[GGA-PBEsol] AgLiCl2 (space group R-3m), -1% uniaxial strain along [0001] (remark: without LO-TO splitting): top zone-centre optical mode = 277 cm-1
[optB88-vdW] C15 TiCo2, +1.5% uniaxial strain along [001] (remark: doubtful: it includes the strain energy of another functional's geometry): strain energy per atom = -0.162 meV atom⁻¹
[r²SCAN] SnWS5 (space group I4mm): near-Fermi-level density of states (DOS, window half-width ≈ 0.2 eV) = 0.386 states/eV per atom
[GGA-PBEsol] AlTaO4 (space group Pbcn), -1.6% biaxial strain in the (010) plane: first-shell Al bond distance (max.) = 1.923 Å, lattice strain Δd/d0 of the (010) planes = 1.359 %
[PET-OMat-S (machine-learned potential)] ScBr2 (space group Fm-3m): ΔHf = -1.38 eV atom⁻¹
[HSE] TiVSn2S8 (space group C2/m): net magnetic moment μ = 0.08 μ_B/atom
[GGA-PBEsol] Pt3Cu (space group P-6m2), on the lattice of Co3Cu: near-Fermi-level density of states (DOS, window half-width ≈ 0.2 eV) = 0.714 states/eV per atom, mean Fermi velocity ⟨vF⟩ = 6.052 10⁵ m/s, isotropically averaged Drude plasma energy = 9.405 eV, in-plane Drude plasma frequency = 10.10 eV, c-axis Drude plasma frequency = 7.844 eV, (ρλ)_avg over directions = 4.632 10⁻¹⁶ Ω m²
[DFT-LDA] Ge2YGaTe5 (space group R3m) (remark: without LO-TO splitting): top zone-centre optical mode = 201 cm-1
[GGA-PBEsol] orthorhombic magnesium germanium nitride (space group Pna21), +1.5% biaxial strain in the (001) plane (remark: doubtful): strain energy per atom = 5.156 meV atom⁻¹
[GGA-PBEsol] Ti2GaS4 (space group Fd-3m), at 9 GPa: near-Fermi-level density of states (DOS, window half-width ≈ 0.4 eV) = 0.617 states/eV per atom
[DFT-LDA] Zn5Sn (space group R32), at 15 GPa: near-Fermi-level density of states (DOS, window half-width ≈ 0.2 eV) = 0.276 states/eV per atom
[rigid-ion Morse (force field)] ordered MgSn0.5Ge0.5O3 (space group R3): bulk modulus = 203 GPa
[GGA-PBE] PbSrTi2O6 (space group Fm-3m): calculated minimum direct band gap = 1.964 eV
[PBE+U] Li5V2Fe5O12 (space group C2): volume = 9.6 Å³ per atom
[GFN1-xTB (tight binding)] InB5N3As3 (space group Cm): wavenumber of the lowest-lying optical phonon at the Brillouin zone centre (negative if imaginary) = 87.01 cm-1
[r²SCAN] HfVSi2 (space group Cmmm): calculated energy gap = 0.00 eV
[PBE+D3(BJ)] quartz-type germanium dioxide (remark: doubtful: it includes the strain energy of another functional's geometry): ΔHf = -1.63 eV atom⁻¹ [lab value: formation enthalpy = -550 kJ/mol (298 K, thermochemical tables)]
[GGA-PBEsol] MnCoPdNi (space group Pmm2): net magnetic moment μ = 1.53 μ_B/atom
[GGA-PBE] HgMg2STe2 (space group P3m1) (remark: doubtful: the gap is so narrow that the bands may be inverted): hole effective mass (harmonic mean over directions) = 0.137 m_0
[GGA-PBE] 24R-silicon carbide: volume = 10.5 Å³ per atom [lab value: volume = 10.37 Å³/atom (24-layer polytype, diffraction)]
[DFT-LDA] TiRuO3 (space group R3c) (remark: doubtful: the gap is so narrow that the bands may be inverted): hole effective mass (harmonic mean over directions) = 0.463 m_0
[DFT-LDA] Li2LuCl5 (space group I4/m): ρ = 3.570 g/cm3, mean NN distance = 2.349 Å, unit-cell parameter a = 8.068 Å, unit-cell parameter c = 5.231 Å, Lu-site bond length averaged over the 6 nearest neighbours = 2.561 Å
[GGA-PBE] PtAuIn4 (space group R-3m), +1.5% biaxial strain in the (0001) plane: near-Fermi-level density of states (DOS, window half-width ≈ 0.2 eV) = 0.354 states/eV per atom, strain energy per atom = 3.026 meV atom⁻¹, mean in-plane normal stress in the tension-positive convention = 1.422 GPa
[PBE+D3(BJ)] monoclinic indium monoselenide: Voigt–Reuss–Hill shear modulus = 18.70 GPa, VRH Young's modulus = 47.28 GPa
[GGA-PBE] InScSe3 (space group P63/mmc): bulk modulus = 54 GPa
[rev-vdW-DF2] AsCl3 (arsenic trichloride) (space group R-3), at 1 GPa: calculated minimum direct band gap = 3.212 eV
[GGA-PBEsol] MgCdZnSe3 (space group P3m1): θD^el = 219.1 K
[MACE-MPA-0 (machine-learned potential)] Cd2ZnS3 (space group I-4m2), +2% uniaxial strain along [100]: volume = 24.3 Å³ per atom
[GW (G0W0@PBE)] S (sulfur) (space group P3221): calculated minimum direct band gap = 3.463 eV
[DFT-LDA] hcp hafnium (space group P63/mmc), at 4.5 GPa: ρλ figure of merit for basal-plane transport = 14.92 10⁻¹⁶ Ω m², bulk resistivity × MFP, c direction = 10.76 10⁻¹⁶ Ω m²
[GGA-PBE] AgCuCl2 (space group P3m1), +2.4% biaxial strain in the (0001) plane (remark: without LO-TO splitting): top zone-centre optical mode = 228 cm-1
[GGA-PBEsol] FeSb2 (iron diantimonide) (space group I4/mcm), -0.5% uniaxial strain along [001]: net magnetic moment μ = 0.00 μ_B/atom